First-principles data

MgBeZn<sub>2</sub>Te<sub>4</sub> (No. 160), biaxially strained by -1.6% in the (10-10) plane / r²SCAN+D4 / energy relative to the unstrained cell: 4.246 meV/atom / mean in-plane stress, positive in tension: -1.540 GPa
vacancy-ordered double perovskite Cs<sub>2</sub>TeCl<sub>6</sub> / mBJ / theoretical band gap: 3.23 eV; vs experimental value: optical gap = 2.51 eV (powder, optical absorption edge)
YNi<sub>2</sub>In (No. 194) / OFR2 / theoretical band gap: 0.00 eV
VTl2F4 (I4/mmm), +2.4% biaxial strain in the (001) plane / DFT-PBEsol / lowest optical phonon at the zone centre (negative if imaginary): 31.06 cm⁻¹
BaSr<sub>5</sub>Se<sub>3</sub>Te<sub>3</sub> (No. 8) / DFT-PBEsol (remark: doubtful) / mean electron effective mass: 0.36 m_e
kotulskite (PdTe) (No. 194), biaxially strained by -1.2% in the (10-10) plane / DFT-HSE06 / theoretical band gap: 0.00 eV; vs experimental value: unstrained PdTe (NiAs type, P63/mmc): band gap = 0 eV (a metal, no gap)
Sc<sub>2</sub>WMo (No. 99) / DFT-r2SCAN / phonon-limited resistivity at 300 K: 19.3 μΩ cm
HgCdSSe (Pmm2) / PET-OMAD-S (machine-learned potential) / lowest optical phonon at the zone centre (negative if imaginary): 26.38 cm⁻¹
InAl<sub>2</sub>PAs<sub>2</sub> (No. 156) / SCAN / theoretical smallest direct gap: 1.353 eV
Ga<sub>3</sub>AlP<sub>2</sub>Sb<sub>2</sub> (No. 25) / DFT-PBEsol / transverse speed of sound in a polycrystal: 2.864 km/s / elastic Debye temperature: 327.6 K
BaAlInSe<sub>2</sub>Te<sub>2</sub> (No. 40) / vdW-DF3-opt1 / hole mass (harmonic mean over directions): 0.726 m_e / energy of mixing from BaAl2Se2Te2 and BaIn2Se2Te2 in the Cccm structure: 4.204 meV/atom
MgHg<sub>4</sub>STe<sub>4</sub> (No. 119), biaxially strained by -0.75% in the (001) plane / DFT-HSE06 / theoretical smallest direct gap: 0.484 eV / energy relative to the unstrained cell: 0.505 meV/atom / mean in-plane stress, positive in tension: -0.329 GPa
NbIr<sub>2</sub>Al (No. 225) / DFT-HSE06 (remark: without LO-TO splitting) / highest zone-center phonon frequency: 275 cm-1
Zn<sub>2</sub>SnSiAs<sub>4</sub> (No. 121) / HISS / theoretical band gap: 1.09 eV
RhPt<sub>2</sub>Zn (No. 65), -4.5% biaxial strain in (001), no Poisson relaxation / DFT-PBEsol (remark: without LO-TO splitting) / highest zone-center phonon frequency: 295 cm-1
V<sub>2</sub>Se<sub>3</sub>Te (No. 187) / r²SCAN+D3(BJ) / density of states within about 0.4 eV of the Fermi level: 0.330 states/eV per atom / spin polarisation near the Fermi level: 5.91 % / shear modulus (Hill average): 20.95 GPa / Young's modulus (Hill average): 53.44 GPa / elastic constant C11: 110.0 GPa / elastic constant C12: 46.17 GPa
MgBeGe<sub>2</sub>P<sub>4</sub> (No. 82), biaxially strained by -3.6% in the (001) plane / DFT-PBEsol / lowest optical phonon at the zone centre (negative if imaginary): 99.94 cm⁻¹
MgZn<sub>2</sub>F<sub>6</sub> (No. 162) / DFT-PBEsol / volume: 11.2 Å³/atom
RbCaH<sub>2</sub>F (No. 123), uniaxial [100] strain of +1.6%, laterally clamped / DFT (LDA) / theoretical smallest direct gap: 2.692 eV
Pd2In (Fd-3m) / DFT-r2SCAN / density of states within about 0.2 eV of the Fermi level: 0.692 states/eV per atom
ZrTiGe2Sb2 (P4mm) / DFT-PBEsol (remark: without LO-TO splitting) / highest zone-center phonon frequency: 260 cm-1
ScMnNiRh (No. 47) / optB86b-vdW / density of states within about 0.4 eV of the Fermi level: 0.520 states/eV per atom / spin polarisation near the Fermi level: -25.78 % / largest spin moment on one atom: 3.626 μB
YIn<sub>3</sub>GaN<sub>5</sub> (No. 160) / AM05 / mean electron effective mass: 0.08 m_e
OsCu5 (Cmmm), on the lattice of OsPt5 / DFT-HSE06 / lowest optical phonon at the zone centre (negative if imaginary): 90.93 cm⁻¹